{"formula": "Sc2ZnGa", "sg": "P4/mmm", "case": "Al substituting for Ga, 1 in 8", "xc": "DFT (r2SCAN)", "substitutional energy [eV]": 0.39}
{"formula": "LaRuGe(100) slab", "sg": "P4/nmm", "case": "slab thickness = 4.3 Å", "xc": "PBEsol+DMFT", "max. long-lived d moment (PM state) [μB]": 0.123, "max. instantaneous d moment [μB]": 1.493, "quasiparticle mass enhancement factor m*/m_b": 1.093}
{"formula": "CoAu5(101) slab", "sg": "P4/mmm", "case": "slab thickness = 11.1 Å", "xc": "EAM (force field)", "γ_surf [J/m^2]": 1.23}
{"formula": "β-GaSe", "sg": "P63/mmc", "xc": "DD-PBE0", "computed maximum gap around the Fermi energy [eV]": 1.860, "computed electronic gap between occupied and empty levels [eV]": 1.860, "lab value": "band gap = 2.01 eV (295 K, photoluminescence peak)"}